DFT results

Crystal  Symmetry  System  Theory  Remark  Result  experiment
Ti2Zn5Si  Pbam  -  DFT (r2SCAN)  -  density of states within about 0.4 eV of the Fermi level 0.366 states/eV per atom; shear modulus (Hill average) 78.89 GPa; Young's modulus (Hill average) 194.3 GPa; Poisson's ratio (Hill average) 0.231; longitudinal speed of sound in a polycrystal 5.867 km/s; transverse speed of sound in a polycrystal 3.469 km/s  -
ZrSiO4  I41/amd  As substituting for O, 1 in 32  r2SCAN+D3(BJ)-ATM  -  substitution energy 9.42 eV  -
L21 ThAu₂In  -  -  PET-OMat-S (machine-learned potential)  -  volume 23.1 Å³/atom  volume 22.09 Å³/atom (diffraction)
orthorhombic Zr₃Ti₄As₄  Immm  neutral Zr vacancy defect (Vac_{Zr}) (11-fold site), 33-atom cell  DFT (r2SCAN)  -  mean outward shift of the defect site's first shell of neighbours 0.006 Å; largest shift of a host atom 0.289 Å  -
monoclinic YSc₂AlInN₅  C2/m  -  DFT-LDA  doubtful: it includes the strain energy of another functional's geometry  formation energy -1.79 eV/atom  -
hexagonal Ti₄SnSiN₂  P6̄m2  neutral antisite Si on the Sn sublattice (Si_{Sn}), 32-atom cell, from the pure elements  optB88-vdW  doubtful: it includes the strain energy of another functional's geometry  formation energy -0.70 eV  -
Zr₂Co₂Sn  -  slab model of the (100) surface, about 11 Å thick (on the ordered crystal's own axes), with Mn for the outermost Co  HISS  -  magnetic moment 0.68 μB/atom  -
monoclinic LiLa₂SbO₆  P2₁/c  neutral interstitial H atom (Hᵢ), 40-atom cell  WC  -  net spin moment of the cell 1 μB; largest spin moment on one atom 0.272 μB  -
(112̄0)-oriented rhombohedral CsRb₃Au₄ surface  R3̄m  11.5 Å film  optPBE-vdW  -  ionization potential 3.90 eV  -
monoclinic Ta₂W₃Mo₂  C2/m  Ti substituting for Ta (Ti_{Ta}), 1 in 8  DFT (r2SCAN)  -  density of states within about 0.4 eV of the Fermi level 0.572 states/eV per atom  -
orthorhombic Cu₂GeS₂Se  Imm2  Mg substituting for Cu (Mg_{Cu}), 1 in 10  vdW-DF2  doubtful: it includes the strain energy of another functional's geometry  substitution energy -2.10 eV  -
orthorhombic MgSe₂  Pnnm  neutral Mg vacancy defect (Vac_{Mg}), 24-atom cell  DSH  -  theoretical widest gap near the Fermi level 1.960 eV; theoretical gap between filled and empty levels 0.000 eV; largest spin moment on one atom 0.000 μB  -
tetragonal KCl₂F  P4/mmm  -  rSCAN  -  theoretical band gap 2.81 eV  -
RuH  Fm-3m  (110) surface, 9.8 Å film  DFT-LDA  -  theoretical band gap 0.00 eV  -
tetragonal SrFe₂P₄  I4/mmm  Cu substituting for Fe (Cu_{Fe}), 1 in 8  optB88-vdW  doubtful: the average over energy may be far from the value at the Fermi level itself, and can even change the other way  density of states within about 0.4 eV of the Fermi level 0.569 states/eV per atom  -
LuSn₂  -  slab model of the (001) surface, about 8 Å thick, with Sc for the outermost Lu  DFT (PBEsol)  -  work function 4.07 eV  -
triclinic Re₂SeTe₃  P1̄  neutral Te self-interstitial (Teᵢ), 36-atom cell  hybrid DFT (HSE06)  -  theoretical widest gap near the Fermi level 0.654 eV; theoretical gap between filled and empty levels 0.654 eV  -
trigonal Ta₂W₂S₃Se₅  P3m1  -  MVS  -  density of states within about 0.4 eV of the Fermi level 0.318 states/eV per atom  -
(100)-oriented tetragonal SrLa₂Sn₂ surface  P4/mbm  9.0 Å film  SG4  -  work function 2.58 eV  -
Zr2TiMoSe8  C2/m  sheet, 1 layer  DFT (r2SCAN)  doubtful  density of states within about 0.2 eV of the Fermi level 0.526 states/eV per atom  -
(010)-oriented double perovskite La₂NiRuO₆ surface  -  11.3 Å film  DFT (r2SCAN)  -  magnetic moment 0.40 μB/atom  -
fergusonite yttrium niobate  C2/c  H substituting for O (H_{O}) (4-fold site), 1 in 16  WC  doubtful: it includes the strain energy of another functional's geometry  substitution energy 5.32 eV  -
(101̄0)-oriented hexagonal lanthanum indate surface  P6₃/mmc  13.2 Å film  DFT (PBEsol)  -  ionization potential 5.51 eV  -
Ti2N  P-3m1  O substituting for N, 1 in 9  r2SCAN+D3(BJ)-ATM  -  substitution energy -1.72 eV  -
WMo4Se10  Cm  sheet, 1 layer  DFT-LDA  -  ionization potential 5.66 eV  -
HfZrS4  C2/c  -  r2SCAN+D3(BJ)  -  lattice constant a 11.72 Å; lattice constant b 7.301 Å; lattice constant c 6.321 Å  -
BaGaAlTe₄  -  slab model of the (100) surface, about 8 Å thick (on the ordered crystal's own axes)  HSEsol  -  theoretical band gap 2.30 eV  -
hexagonal LaAg₂Al₃  P6/mmm  neutral antisite Al on the Ag sublattice (Al_{Ag}), 36-atom cell, from the pure elements  PET-OMAD-S (machine-learned potential)  -  formation energy 0.54 eV  -
triclinic LaY₂Sc₃O₉  P1  -  DFT (r2SCAN)  -  theoretical widest gap near the Fermi level 3.813 eV; theoretical gap between filled and empty levels 3.813 eV  -
silver tetrachloroaurate  -  neutral Cl vacancy defect (Vac_{Cl}) (2-fold site) in a sheet, 36-atom cell  HISS  doubtful  ionization potential 8.24 eV  -
tetragonal La₅AgIn₄  P4/mmm  -  DFT (PBEsol)  without LO-TO splitting  highest zone-center phonon 118 cm-1  -
(112̄0)-oriented rhombohedral Zr₃NbC₂N₂ surface  R3̄m  8.1 Å film  MACE-MPA-0 (machine-learned potential)  -  surface energy 2.67 J/m2  -